Simulation summary

We ran r2SCAN+rVV10 on a neutral W vacancy defect (VW) (site 2 of 3) in W3MoSSe7 (Pm) (24 atoms per supercell, pure elements as reference) and found that its defect formation enthalpy ΔH_f is 4.98 eV. We ran PBEsol on Pd3CuGa2 (Ibam) and found that its formation energy is -0.51 eV atom⁻¹. When Sc2ZrGa2 (P4/mbm) is calculated with PBEsol, the bulk modulus B_0 is 92 GPa. We ran N12 on Sr2CuSi2O7 (P-421m) and found that its largest single-site spin moment (m_max) is 0.585 μB. We ran GAM on the (100) surface of Cs2SnBr4I2 (I4/mmm) (15.9 Å thick) and found that its CBM depth below vacuum is 4.96 eV. When the (110) surface of Y5RuAg4 (P4/mmm) (9.9 Å thick) is calculated with HSE12s (remark: doubtful: it includes the strain energy of another functional's geometry), the surface formation energy is 1.12 J m⁻². When SrCaScAg4Ge3 (I212121) is calculated with r²SCAN, the formation energy is -0.34 eV atom⁻¹. When the (10-10) surface of Zr3Ti3Ge2Si (P-62m) (6.1 Å thick) is calculated with HISS, the theoretical E_g is 0.00 eV. We ran HSE06 on a S-on-I substitution (SI) (next to 2 Ca and 1 Sr) in a sheet of Sr2CaI6 (on 1 of 18 sublattice sites) and found that its CBM depth below vacuum is 5.09 eV. We ran EAM (force field) on Mg6CoNiAu4 (I4/mmm) (remark: doubtful: it relaxed to a cell whose proportions differ from the given one's by over 8%) and found that its largest normal-mode wavenumber at the simulation cell's Brillouin-zone center is 368.8 1/cm. When an isolated sheet of LiO2Cl is calculated with HSEsol, the CBM depth below vacuum is 0.78 eV. When the (100) surface of famatinite-type InGa3N4 (6.9 Å thick) is calculated with HISS, the theoretical minimum vertical band gap is 1.245 eV. In experiments on InGa3N4 (alloy, P63mc), the band gap is 2.55 eV (film, 105 nm, 295 K, optical transmission). When Ti4Si2CdSb5 (Cm) (large pair separation) is calculated with HSE06 (remark: doubtful: it includes the strain energy of another functional's geometry), the E_int of the pair (< 0 for attraction) is 0.075 eV. When Fr5Br4I (Immm) is calculated with PET-MAD-S 1.6+D3(BJ) (machine-learned potential) (remark: doubtful: it relaxed to a cell whose proportions differ from the given one's by over 8%), the atomic volume is 51.2 A^3/atom. When the (100) surface of V5Mo (Cmmm) (8.5 Å film) is calculated with r²SCAN, the ⟨d_NN⟩ is 2.504 angstrom, the geometric slab thickness excluding atomic radii is 6.251 angstrom and the shortest interatomic distance d_min is 2.478 angstrom. When Ni2Pd2Au3In2 (Cm) is calculated with r²SCAN, the atomic volume is 15.9 A^3/atom. When BiRuF6 (R-3) is calculated with r²SCAN, the a-axis lattice constant is 5.306 angstrom and the unit cell dimension c is 14.88 angstrom. When the (100) surface of Au2Zn2In (P4/mbm) (11.7 Å thick) is calculated with r²SCAN, the work function is 4.51 eV. We ran HSE06 on the (10-10) surface of Nb2PtAl3 (P63/mmc) (9.0 Å film) and found that its work function is 3.95 eV. When a Hf-on-Sc substitution (HfSc) (8-fold site) in Sc4PtZn2Ga (R-3m) (on 1 of 16 sublattice sites) is calculated with PBEsol, the DOS near E_F (about ±0.4 eV) is 0.590 states/eV per atom. We ran r²SCAN on the (010) surface of GaAlNSb (Cc) (11.2 Å thick) and found that its theoretical E_g is 0.85 eV. We ran r²SCAN on a (110)-oriented slab of ZrPd2In (approx. thickness 9 Å, Cd instead of the outermost In) and found that its DOS near E_F (about ±0.2 eV) is 0.528 states/eV per atom. We ran r²SCAN on a neutral Mn vacancy defect (Va_{Mn}) in MnVSe3 (Pm) (30-atom supercell) and found that its largest single-site spin moment (m_max) is 3.815 μB. We ran r²SCAN on a neutral Li antisite on the U site (LiU) in Li2UN2 (P-3m1) (30 atoms per supercell, pure elements as reference) and found that its defect formation enthalpy ΔH_f is 0.05 eV. When CdInAsS (R3m) is calculated with r2SCAN+SOC, the theoretical E_g is 0.41 eV. When Zr6N2O (Pnnm) is calculated with HSE06, the DOS near E_F (about ±0.4 eV) is 0.513 states/eV per atom. When CaNi3Cu2 (Cmmm) is calculated with PBEsol, the theoretical E_g is 0.00 eV. We ran r²SCAN on the (100) surface of HfTiNi2 (P21/m) (9.5 Å film) and found that its work function is 4.01 eV. When the (10-10) surface of Ca3PdIn3Ge2 (P-62m) (6.3 Å film) is calculated with PBEsol, the work function is 3.55 eV. We ran HSE06 on the (10-10) surface of TiPdSi (P-62m) (14.7 Å thick) and found that its DOS near E_F (about ±0.2 eV) is 0.465 states/eV per atom. When BaV2F6 (P-31m) is calculated with PBEsol+DMFT (remark: not the ground state), the largest screened d-shell local moment in the paramagnetic phase is 2.971 μB and the largest unscreened (instantaneous) d-shell local moment is 3.005 μB. We ran r²SCAN on Chevrel-phase Mo6BiSe8 and found that its DOS near E_F (about ±0.4 eV) is 0.370 states/eV per atom.